Calculated properties

MEAM (force field) run on Pt2Al (space group #62) finished: cell volume per atom = 14.5 Å3/atom
DFT (r2SCAN) run on Ca2Sc3Se6 (space group #12) finished: cell volume per atom = 24.4 Å3/atom
DFT (r2SCAN) run on InAlBSb3 (space group #8) finished: cell volume per atom = 27.0 Å3/atom
r²SCAN+D3(BJ) run on SrCuGe (space group #109) finished: cell volume per atom = 22.4 Å3/atom
r²SCAN+D4 run on K2Li3Br5 (space group C2/m) finished: cell volume per atom = 26.8 Å3/atom
DFT (r2SCAN) run on ordered Rb0.5Cs0.5Au2As (space group #22) finished: cell volume per atom = 34.5 Å3/atom
hybrid DFT (HSE06) run on CaCu3Si4O12 (space group #204) finished: cell volume per atom = 8.3 Å3/atom
DFT (r2SCAN) run on Mn3Fe9CoNi2 (space group Cm) (remark: doubtful) finished: cell volume per atom = 12.2 Å3/atom
DFT (LDA) run on InSb2 (space group #191) finished: cell volume per atom = 26.6 Å3/atom
DFT-PBEsol run on NbMo2Ir (space group Ama2) finished: cell volume per atom = 15.6 Å3/atom
PET-OMat-S (machine-learned potential) run on Mg6ZnGa (space group #123) finished: cell volume per atom = 20.4 Å3/atom
optB88-vdW run on Ca3ZnCd3 (space group #44) finished: cell volume per atom = 26.3 Å3/atom
MACE-MPA-0 (machine-learned potential) run on SrZrPd2 (space group P4/mmm) finished: cell volume per atom = 22.4 Å3/atom
PET-OMat-S (machine-learned potential) run on CdZn2SSe2 (space group C222) finished: cell volume per atom = 21.8 Å3/atom
DFT (r2SCAN) run on K4AgCl5 (space group #79) finished: cell volume per atom = 29.0 Å3/atom
DFT-PBEsol run on Sn2SiS4 (space group Cm) (remark: doubtful: it relaxed to a cell whose proportions differ from the given one's by over 8%) finished: cell volume per atom = 25.5 Å3/atom
PET-OMat-S (machine-learned potential) run on Mg4LaIr2 (space group #136) finished: cell volume per atom = 20.7 Å3/atom
DFT-PBEsol run on rock-salt CoO (space group Fm-3m) finished: cell volume per atom = 9.0 Å3/atom; vs measured: volume 9.68 Å³/atom (diffraction)
MACE-MPA-0 (machine-learned potential) run on Rb2CrCl4 (space group #139) finished: cell volume per atom = 29.7 Å3/atom; vs measured: volume 29.78 Å³/atom (diffraction)
DFT (r2SCAN) run on La4AgAu3Si4 (space group Imm2) finished: cell volume per atom = 23.5 Å3/atom
DFT (r2SCAN) run on BaCu2Si (space group #59) finished: cell volume per atom = 21.1 Å3/atom
DFT (r2SCAN) run on Au2Ag3Zn6 (space group #12) finished: cell volume per atom = 16.5 Å3/atom
MACE-MPA-0 (machine-learned potential) run on Ti4Co (space group I4/m) finished: cell volume per atom = 15.3 Å3/atom
r²SCAN+D3(BJ) run on HfTaS2Se2 (space group #12) finished: cell volume per atom = 22.3 Å3/atom
DFT-PBEsol run on SrCeN2 (space group #166) finished: cell volume per atom = 16.8 Å3/atom; vs measured: volume 17.00 Å³/atom (diffraction)
mBEEF run on Hf4TeSe3 (space group C2) finished: cell volume per atom = 19.8 Å3/atom
DFT-PBEsol run on La2Ni3Pd4 (space group Fmmm) finished: cell volume per atom = 16.5 Å3/atom
DFT-PBEsol run on MgMnTe2 (space group #115) (remark: not the ground state) finished: cell volume per atom = 31.8 Å3/atom
hybrid DFT (HSE06) run on Nb2O3 (space group #148) finished: cell volume per atom = 13.5 Å3/atom
PET-OMat-S (machine-learned potential) run on NaFeP (space group P4/nmm) finished: cell volume per atom = 16.1 Å3/atom
PET-OMat-S (machine-learned potential) run on TiPdAu2 (space group #59) finished: cell volume per atom = 16.4 Å3/atom
DFT (r2SCAN) run on SrAgCuGe2 (space group #22) finished: cell volume per atom = 20.0 Å3/atom